First-principles data

NbW2Al6 [C222] was studied in MACE-MPA-0 (machine-learned potential) (remark: without LO-TO splitting), where its highest Γ-point phonon frequency equals 326 1/cm. Within PBE0@PBE, ordered In0.75Al0.25N [Pm] is found to have a theoretical direct gap Eg,dir of 1.976 eV. SnO2 [P42/mnm] (on the lattice of TiO2) was studied in PBEsol (remark: without LO-TO splitting), where its highest Γ-point phonon frequency equals 946 1/cm. Experiment gives unstrained SnO2 (rutile, P42/mnm) a highest zone-centre phonon of 779.5 cm⁻¹ (powder, 80 K, Raman spectroscopy). Within PBE+D3(BJ), B2NP [P-4m2] is found to have a bulk modulus of 226 GPa.